DFT results

Formula  Space group  Case  measured  Method  Result
LaCdTl  P6₃mc, No. 186  -  -  DFT (PBE)  magnetic moment 0.00 Bohr magnetons per atom
CuIn₅Te₈  C2, No. 5  -  -  r2SCAN+rVV10  formation enthalpy -0.40 eV/atom
Ag3SeF  R3  -  -  r2SCAN meta-GGA  volume per atom 20.2 Å^3/atom
Li₂RhAl  F-43m, No. 216  -  -  DFT (PBE)  ρ 4.43 g/cc; signed distance to the hull of all other phases (positive above) 56 meV atom⁻¹; atomisation energy per atom 3.58 eV/atom; Fermi-level density of states 0.33 per eV per atom
Na5Al3F14  P4/mnc  -  formation enthalpy -7580 kJ/mol (298 K, thermochemical tables)  r2SCAN+rVV10  formation enthalpy -3.55 eV/atom
Ba₄Cd₃O₄S₃  R3m, No. 160  -  -  r2SCAN meta-GGA  formation enthalpy -2.01 eV/atom
Sr₂NiSi  C2/m, No. 12  non-spin-polarized  -  r2SCAN meta-GGA  formation enthalpy -0.38 eV/atom
Ti₂MoCu₂  I4/mmm, No. 139  -  -  r2SCAN meta-GGA  ρ 7.40 g/cc; signed distance to the hull of all other phases (positive above) -20 meV atom⁻¹; atomisation energy per atom 4.72 eV/atom; Fermi-level density of states 0.65 per eV per atom